Cr6CdGe (Pm-3)
functional: GGA-PBEsol
cell parameter a: 4.631 Å
calculated density: 8.311 g/cm³
mean nearest-neighbour (NN) spacing: 2.223 Å
d_min(Cr–first shell): 2.101 Å
maximum first-shell bond length around chromium: 2.101 Å

HfWSi₄ (Amm2)
functional: GGA-PBEsol
density of states within about 0.2 eV of the Fermi energy: 0.447 states/eV per atom

rutile MoO₂ (P4₂/mnm), [110] axis strained uniaxially by -1%
functional: GGA-PBE
density of states within about 0.2 eV of the Fermi energy: 0.293 states/eV per atom
near-E_F spin polarization: 66.79 %
largest single-site spin moment (m_max): 1.135 μ_B
energy difference ΔE with respect to the unstrained lattice: 1.466 meV/atom
uniaxial stress σ (positive in tension): -3.867 GPa

2H-GaAs
functional: PET-MAD-S 1.6 (machine-learned potential)
bulk modulus K: 63 GPa
observed: GaAs (F-43m): bulk modulus = 75.4 GPa (single crystal, 298 K, from single-crystal elastic constants)

wurtzite InAs
functional: DFT-LDA
volume per atom: 27.3 Å3/atom
observed: InAs (F-43m): volume = 27.79 Å³/atom (diffraction)

Ruddlesden-Popper Sr₂MnO₄, uniaxial strain ∥ [110]: +2%, transverse dimensions constant
functional: r²SCAN
net spin moment: 0.00 Bohr magnetons per atom

Hf₃GeO₈ (Cmmm), 6 GPa
functional: r²SCAN
cell parameter a: 6.996 Å
lattice constant b: 9.884 Å
lattice constant c: 3.484 Å
calculated density: 10.15 g/cm³
mean nearest-neighbour (NN) spacing: 2.104 Å
d_min(O–first shell): 2.076 Å

Pb5Sn5S6Te4 (Cm), -2.4% biaxial strain in the (100) plane
functional: GGA-PBE
volume per atom: 29.3 Å3/atom

LiNiAl₂ (Fm3̄m), 8 GPa
functional: GGA-PBE
minimum optical phonon frequency ω_min at the Γ point (imaginary modes negative): 246.4 1/cm

Cs4BaBr6 (R-3c)
functional: GGA-PBE
remark: doubtful
hole effective mass (harmonic mean over directions): 2.284 m₀

ZnO (P4/nmm)
functional: PBE+D3(BJ)
calculated density: 5.040 g/cm³
mean nearest-neighbour (NN) spacing: 2.015 Å
cell parameter a: 3.979 Å
lattice constant c: 3.387 Å
average distance from the Zn site to its 4 nearest neighbors: 2.015 Å
observed: ZnO (zincite, P63mc): density = 5.606 g/cm³

BiSb₃S₂Te₄ (R3m), biaxially strained by -1.2% in the (001) plane
functional: PBE+D3(BJ)
cell parameter a: 4.130 Å
lattice constant c: 58.41 Å
calculated density: 6.633 g/cm³
mean nearest-neighbour (NN) spacing: 2.908 Å
d_min(S–first shell): 2.712 Å
maximum first-shell bond length around sulfur: 2.765 Å